Calculated properties

[HSE] Rb2CeU2Se6 (rubidium cerium uranium selenide) [#12]: computed E_g (direct) = 0.83 eV
[HSE] C15H14O2 [#2]: computed E_g (direct) = 4.00 eV, computed energy gap including spin-orbit interaction = 3.89 eV
[HSE] Ba4NpS6 (barium neptunium sulfide) [#167]: computed E_g (direct) = 2.62 eV
[HSE] ternary skutterudite Ge3Ir2S3 [R-3]: computed E_g (direct) = 1.84 eV, computed energy gap including spin-orbit interaction = 1.59 eV, computed smallest direct gap including spin–orbit coupling (SOC) = 1.84 eV
[HSE] Tl2CdF4 (thallium cadmium fluoride) [#139]: computed E_g (direct) = 4.86 eV, computed energy gap including spin-orbit interaction = 4.61 eV, computed smallest direct gap including spin–orbit coupling (SOC) = 4.70 eV
[HSE] At1 Cl7 Ti3 [#8]: computed E_g (direct) = 1.29 eV, computed energy gap including spin-orbit interaction = 1.21 eV
[HSE] LiGa4VO8 (lithium gallium vanadium oxide) [#12]: computed E_g (direct) = 2.87 eV
[HSE] Na3 Pu3 S8 Te1 [#166]: computed E_g (direct) = 2.23 eV
[r²SCAN] Ba3Sc2UO9 [P-3m1]: computed E_g (direct) = 1.97 eV, computed energy gap including spin-orbit interaction = 1.86 eV
[r2SCAN+rVV10] C10H24Cl3CuN [#2]: computed E_g (direct) = 1.73 eV
[HSE] Bi1 Rb1 S1 Se1 [#160]: computed E_g (direct) = 2.31 eV, computed energy gap including spin-orbit interaction = 1.30 eV, computed smallest direct gap including spin–orbit coupling (SOC) = 1.70 eV
[GW (G0W0 from r2SCAN)] Ga1 Ge1 Se1 [#166]: computed E_g (direct) = 1.16 eV, spectral weight of the quasiparticle peak at the VBM = 0.77, spectral weight of the quasiparticle peak at the CBM = 0.79, computed energy gap including spin-orbit interaction = 1.13 eV, computed smallest direct gap including spin–orbit coupling (SOC) = 1.13 eV
[r2SCAN+rVV10] Br3 Cl1 Fr4 [#221]: computed E_g (direct) = 4.38 eV, computed energy gap including spin-orbit interaction = 4.12 eV, computed smallest direct gap including spin–orbit coupling (SOC) = 4.12 eV
[HSE] Br1 Ca1 I2 K1 [#11]: computed E_g (direct) = 4.85 eV, computed energy gap including spin-orbit interaction = 4.60 eV, computed smallest direct gap including spin–orbit coupling (SOC) = 4.60 eV
[HSE] ZrTiO4 [I41md]: computed E_g (direct) = 4.10 eV, computed energy gap including spin-orbit interaction = 3.90 eV [observed: ZrTiO4 (alloy, Pbcn): band gap = 3.65 eV (diffuse reflectance at room temperature)]
[HSE] CsLaFeZr6Cl18 [P-31c]: computed E_g (direct) = 2.49 eV, computed energy gap including spin-orbit interaction = 2.46 eV